cubic Cu₃NbS₄(100) deposited on tetragonal Cu₂HgGeS₄(001)
functional: r2SCAN+rVV10 with HSE06 band edges
valence-band offset (Cu₃NbS₄ minus Cu₂HgGeS₄): -0.691 eV
conduction-band offset (Cu₃NbS₄ minus Cu₂HgGeS₄): 0.804 eV

monolayer SnS₂ stacked on monolayer GaGeTe
functional: HSE06 with r2SCAN's spin-orbit shift
remark: unreliable, as it has next to no gap
computed bandgap of GaGeTe: 1.58 eV
computed bandgap of SnS₂: 2.46 eV

R-3m Sr2NBr(10-14) on I-42d CuInSe2(110)
functional: r2SCAN+rVV10
work of separation: 0.770 J m-2
d_min (film–substrate): 2.13 angstrom
interface dipole Δ: -1.49 eV

cubic Nb₃Al₂C(100)/cubic Xe(100)
functional: r2SCAN+rVV10 with HSE06 band edges
remark: this method failed a lab check: a barrier's change between two metals on one substrate
electron Schottky barrier: 2.15 eV
hole Schottky barrier: 4.82 eV

cubic InP(110) deposited on orthorhombic CsS(101)
functional: r2SCAN+rVV10 with HSE06 band edges
valence-band offset (InP minus CsS): 1.15 eV
conduction-band offset (InP minus CsS): -0.170 eV

α-Ge₃N₄(101̄0) on a cubic GaAs(110) substrate
functional: r2SCAN+rVV10
work of separation: 1.68 J m-2
d_min (film–substrate): 1.86 angstrom
interface dipole Δ: 0.290 eV

FeSi-type ZrSb
functional: r²SCAN
enthalpy of formation: -0.8 eV atom⁻¹

orthorhombic Ag₃Sn(001)/tetragonal HfO₂(001), coincidence cell 3
functional: r2SCAN+rVV10 with HSE06 band edges
remark: this method failed a lab check: a barrier's change between two metals on one substrate
electron Schottky barrier: 1.68 eV
hole Schottky barrier: 4.62 eV

cubic CsPbCl₃(110) deposited on cubic GaAs(110)
functional: r2SCAN+rVV10 with HSE06 band edges
valence-band offset (CsPbCl₃ minus GaAs): -0.860 eV
conduction-band offset (CsPbCl₃ minus GaAs): -0.613 eV

fcc Pt(111)/ferroelectric orthorhombic ZrO₂(110)
functional: r2SCAN+rVV10 with HSE06 band edges
remark: this method failed a lab check: a barrier's change between two metals on one substrate
electron Schottky barrier: 2.73 eV
hole Schottky barrier: 2.77 eV

hexagonal BN(0001) deposited on monoclinic CaGa₄O₇(201̄)
functional: r2SCAN+rVV10 with HSE06 band edges
valence-band offset (BN minus CaGa₄O₇): 0.163 eV
conduction-band offset (BN minus CaGa₄O₇): 1.20 eV

cubic CdS(111)A deposited on hexagonal Li₃P(0001)
functional: r2SCAN+rVV10 with HSE06 band edges
valence-band offset (CdS minus Li₃P): -1.44 eV
conduction-band offset (CdS minus Li₃P): -0.615 eV

P63/mmc Cr2AlC(0001) on F-43m ZnS(110), fit 3
functional: r2SCAN+rVV10
d_min (film–substrate): 2.26 angstrom
interface dipole Δ: 0.385 eV

monoclinic XeF₃(101̄) on a cubic InP(111)B substrate
functional: r2SCAN+rVV10
d_min (film–substrate): 1.60 angstrom

calcite-type AlBO₃ (R3̄c)
functional: r²SCAN
mean atomic volume: 8 Å^3/atom
experimental value: volume 7.91 Å³/atom (diffraction)

hexagonal MnSb(101̄0) on a cubic La₂O₃(110) substrate
functional: r2SCAN+rVV10
d_min (film–substrate): 1.92 angstrom
interface dipole Δ: 2.78 eV

BaₓCa₁₋ₓHfO₃ (x = 0.5)/SrSnO₃ heterostructure on a (001) SrSnO₃ substrate
functional: a dielectric-dependent hybrid+SOC
remark: this method failed a lab check: barrier for electrons
conduction-band offset (SrSnO₃ minus Ba₀.₅Ca₀.₅HfO₃): -1.88 eV

fcc Pd(100) on a cubic ScN(100) substrate
functional: r2SCAN+rVV10
d_min (film–substrate): 2.13 angstrom
interface dipole Δ: 1.53 eV

tetragonal Mo₂B(101) on an orthorhombic PtSi(101) substrate
functional: r2SCAN+rVV10
work of separation: 4.07 J m-2
d_min (film–substrate): 1.99 angstrom
contact potential difference: -0.980 eV

P63/mmc Tl(10-10) on P63/mmc Mg3BN3(10-10)
functional: r2SCAN+rVV10
d_min (film–substrate): 2.35 angstrom
interface dipole Δ: 0.785 eV

cubic BAs(110) deposited on orthorhombic CaSO₄(001)
functional: r2SCAN+rVV10 with HSE06 band edges
valence-band offset (BAs minus CaSO₄): 3.15 eV
conduction-band offset (BAs minus CaSO₄): -3.32 eV

hexagonal MoC(101̄0) on a hexagonal Ru(101̄0) substrate
functional: r2SCAN+rVV10
work of separation: 5.43 J m-2
d_min (film–substrate): 2.09 angstrom
contact potential difference: 0.846 eV

monolayer PtSTe stacked on monolayer MoTe₂
functional: r2SCAN+rVV10 with HSE06 band edges
remark: this method failed a lab check: barrier for holes
valence-band offset (MoTe₂ minus PtSTe): -0.0892 eV

tetragonal zirconia-type HfO₂(001) with a Sn(100) overlayer
functional: r2SCAN+rVV10
remark: this method failed a lab check: a work of adhesion's change between two substrates
work of separation: 0.400 J m-2
work of adhesion (capped at twice the metal surface energy): 0.404 J m-2
contact angle θ: 109 deg

MoSi2-type OsAl₂(001) deposited on rock-salt LiF(100)
functional: r2SCAN+rVV10 with HSE06 band edges
valence-band offset (OsAl₂ minus LiF): 6.04 eV
conduction-band offset (OsAl₂ minus LiF): -4.77 eV

I41/amd ZrSiO4(100) on P63/mmc MoSe2(0001)
functional: r2SCAN+rVV10
work of separation: 0.382 J m-2
d_min (film–substrate): 3.02 angstrom
interface dipole Δ: 0.199 eV

Pnma NiSi(001) on P4/nmm LaOCl(001)
functional: r2SCAN+rVV10
remark: this method failed a lab check: work of separation
work of separation: 0.381 J m-2

Nb/amorphous HfO₂
functional: r2SCAN with HSE06 band edges
remark: a learned potential made the glass; doubtful
hole Schottky barrier: 4.13 eV

tetragonal BaNb₄O₆(001) on a monoclinic Ir₄Si₅(001) substrate
functional: r2SCAN+rVV10
work of separation: 1.76 J m-2
d_min (film–substrate): 1.70 angstrom
contact potential difference: -1.12 eV

fcc Pt(111) on a hexagonal TiB₂(101̄1) substrate
functional: r2SCAN+rVV10
work of separation: 4.43 J m-2
d_min (film–substrate): 2.08 angstrom
contact potential difference: 1.18 eV

Fd-3m TiW(100) [bcc (100)] on Pm-3m SrTl(100)
functional: r2SCAN+rVV10
work of separation: 2.33 J m-2
d_min (film–substrate): 2.80 angstrom
contact potential difference: -0.133 eV

Y₄AlN₃ (P6₃/mmc)
functional: r²SCAN
remark: the crystal is unstable
driving force (−ΔE) for reaction with solid copper: 1.1 eV per Cu atom